First-principles data

Formula; Space group; System; Method; Remark; Result; observed
ordered Sn0.75Si0.25S2; -; neutral point defect Si_Sn (site 1 of 2) in a sheet, 24 atoms per supercell; HSE06@PBE; -; "theoretical widest gap near the Fermi level 2.034 eV; theoretical gap between filled and empty levels 2.034 eV"; -
RbBa2PCl2; P-6m2, hexagonal; (11-20) surface, 8.9 Å thick film; PBE0@PBE; -; electron affinity 1.30 eV; -
MnBi2Se4; P-1, triclinic; neutral point defect Va_Se (site 3 of 4), 28 atoms per supercell; GGA-PBEsol; not the ground state; "mean outward shift of the defect site's first shell of neighbours -0.071 Å; largest shift of a host atom 0.453 Å"; -
WSSe; P3m1; -; MS2; doubtful: it includes the strain energy of another functional's geometry; formation energy -0.70 eV/atom; -
SiO2; C2, monoclinic; point defect Al_Si (site 1 of 3), 1 out of 8; WC; -; "theoretical widest gap near the Fermi level 5.986 eV; theoretical gap between filled and empty levels 0.196 eV"; undoped SiO2 (amorphous): band gap 8.9 eV (approximate)
ordered Hg0.5Mg0.5Se; P3m1, trigonal; point defect Au_Mg, 1 out of 9; GGA-PBEsol; doubtful; "net spin moment of the cell 0.496 μB; largest spin moment on one atom 0.085 μB"; -
wakefieldite (YVO4); -; -; WC; -; volume 13.2 Å³/atom; volume 13.28 Å³/atom (diffraction)
Na2Li2TeSe; R3m, rhombohedral; (11-20) surface, 11.8 Å thick film; r²SCAN+D3(BJ); -; theoretical band gap 2.84 eV; -
Hf3Zr3N4O6; Cm, monoclinic; -; GGA-PBE; -; "mean electronic relative permittivity 5.630; long-wavelength refractive index (mean over directions) 2.373"; -
BN; P-6m2, hexagonal; neutral point defect Va_N (site 1 of 2), 36-atom supercell, N-rich conditions; LDA; doubtful: it includes the strain energy of another functional's geometry; formation energy 8.74 eV; -
CSi3; P21/m; -; r²SCAN; -; volume 15.5 Å³/atom; -
CdHgSeTe; P3m1; neutral Hg-on-Se antisite, 36-atom cell; GGA-PBEsol; -; "mean outward shift of the defect site's first shell of neighbours 0.208 Å; largest shift of a host atom 0.506 Å"; -
YNbO4; P2/c, monoclinic; -; LDA; -; mean electron effective mass 1.87 m_e; -
CsCl-type LaHg; -; point defect Sc_La, 1 out of 16; GGA-PBE; doubtful; density of states within about 0.4 eV of the Fermi level 1.149 states/eV per atom; -
ordered Al1.5Ga0.5O3; R3, rhombohedral; point defect Sn_Al (site 2 of 3), 8.33% Sn doping; GGA-PBEsol; -; "net spin moment of the cell 0.925 μB; largest spin moment on one atom 0.312 μB"; -
Fe2PtNi; Pmmm, orthorhombic; -; GGA-PBEsol; -; net magnetic moment 1.60 μB/atom; -
SnSi3O8; Immm; -; MACE-MPA-0+D3(BJ) (machine-learned potential); -; volume 9.1 Å³/atom; -
Na2ClBr; R-3m; (11-20) surface, 10.4 Å film; HSE03; -; theoretical band gap 4.75 eV; -
Zn4Te2SSe; Amm2, orthorhombic; -; GGA-PBEsol; -; formation energy -0.52 eV/atom; -
BiSbSTe2; -; point defect Sn_Bi in a sheet, 1 out of 4; GGA-PBE; doubtful; substitution energy 0.37 eV; -
wurtzite GaP; -; (11-20) surface, 5.7 Å thick film; GGA-PBEsol; -; surface energy 0.83 J/m2; GaP (zinc-blende, F-43m): surface energy 1.9 J/m² ((110) face)
Be5Zr; P6/mmm; neutral B interstitial, 54-atom cell, Zr-rich; MACE-MPA-0 (machine-learned potential); -; formation energy 1.87 eV; -
Fe3Al2Si3; P-1, triclinic; (010) surface, 11.8 Å thick film; GGA-PBEsol; -; surface energy 2.06 J/m2; -
1T-NiTe2; P-3m1, trigonal; neutral point defect Va_Ni, 27 atoms per supercell; LAK; -; density of states within about 0.4 eV of the Fermi level 0.514 states/eV per atom; -